DFT results

1. Sc-Zr-Ni compound ScZrNi₂ in Fm3̄m, No. 225, (110) surface plane, 8.9 Å thin film: HSE06 calculated band gap 0.00 eV
2. potassium zinc antimonide KZnSb in P6̄m2, No. 187, (112̄0) surface plane, 6.7 Å thin film: GW (G0W0@r²SCAN) calculated band gap 2.29 eV
3. Ti2Ni2CuAl5 in P4/mbm, (100) surface, 17.4 Å film: HSE12 calculated band gap 0.00 eV
4. lanthanum lutetium sulfide LaLuS₃ in Pnma, No. 62: MS1 calculated band gap 2.72 eV
5. Hf2Cu2Ga in P4/mbm: HISS calculated band gap 0.00 eV
6. Ir-Co compound Ir₄Co₅, (110) thin film, slab thickness ca. 11 Å, Miller indices {100} in the underlying cubic lattice, Ru substitution at the outermost Co positions: PBEsol+DMFT calculated band gap 0.00 eV
7. Fe-Co-Ni compound Fe₃Co₂Ni₃ in P4mm, No. 99, (110) surface plane, 3.4 Å thin film: PBEsol calculated band gap 0.00 eV
8. Pd-Au-Ag compound PdAu₄Ag₃ in I4/mmm, No. 139, (100) surface plane, 8.1 Å thin film: HSE06 calculated band gap 0.00 eV
9. Ta-Rh-Co-Zn compound TaRhCoZn in F4̄3m, No. 216, (110) surface plane, 8.5 Å thin film: HSE06 calculated band gap 0.00 eV
10. sodium monophosphide, (001) thin film, ~10 Å thick: HSEsol calculated band gap 1.73 eV
11. Hf-Ru-Pd-Bi compound Hf₂RuPdBi₂ in I4̄2d, No. 122, (010) surface plane, 4.5 Å thin film: HSE06 calculated band gap 0.57 eV
12. lanthanum iron fluoride LaFeF₆ in Fm3̄m, No. 225, (001) surface plane, 8.5 Å thin film: HSE12 calculated band gap 5.78 eV
13. Rb₂PBr₅, (100) thin film, thickness ≈ 12 Å, indices referred to the ordered cell: HLE17 calculated band gap 2.64 eV
14. indium titanium fluoride In₂TiF₆ in C2/m, No. 12: r²SCAN (remark: doubtful: it relaxed to a cell whose proportions differ from the given one's by over 8%) calculated band gap 1.67 eV
15. Ta-W compound Ta₂W₃, (001) thin film, slab thickness ca. 8 Å, Miller indices {100} in the underlying cubic lattice, Mo substitution at the outermost W positions: HSE12s calculated band gap 0.00 eV
16. MnLi₂TeO₆ (100) in C2, No. 5, 9.5 Å thin film: HSE06 calculated band gap 2.90 eV
17. L12-ordered Pt₃Co (111), 4.4 Å thin film: HSE06 calculated band gap 0.00 eV
18. Ir-Ag-Cu-Al compound IrAg₂CuAl₄ in P3m1, No. 156: r²SCAN+SOC calculated band gap 0.00 eV
19. gold silver antimonide Au₂Ag₆Sb in Immm, No. 71, (010) surface plane, 4.3 Å thin film: HSE06 calculated band gap 0.00 eV
20. Mo2S3Te in P2/m, sheet, 3 layers: N12-SX calculated band gap 1.27 eV
21. niobium nickel antimonide Nb₃Ni₅Sb₅ in C2, No. 5, (100) surface plane, 9.2 Å thin film: HISS+SOC calculated band gap 0.00 eV
22. ordered Bi₂S₁.₅Te₁.₅ in Cm, No. 8: rev-vdW-DF2 calculated band gap 0.32 eV [expt.: Bi2S1.5Te1.5 (alloy, R-3m): band gap = 0.2 eV (ARPES at 10-80 K)]
23. HfTa2Al2, (100) film, about 11 Å thick (on the ordered crystal's own axes), with In for the outermost Al: HSE06 calculated band gap 0.00 eV
24. TiNiSi-type AlPdY (001), 3.8 Å thin film: HSE03 calculated band gap 0.00 eV